Benchmark for CaV2O5 (Pmmn)

Highest zone-center phonon (calculated without LO-TO splitting)
- calculated, PBEsol+U: 929 cm⁻¹
- calculated, r2SCAN meta-GGA: 943.1 cm⁻¹
- calculated, GGA-PBEsol: 915.1 cm⁻¹
- calculated, r2SCAN+U: 943 cm⁻¹
- calculated, PET-OMat-S (machine-learned potential): 897.5 cm⁻¹
- measured: 956 cm⁻¹ (unpolarized infrared reflectivity)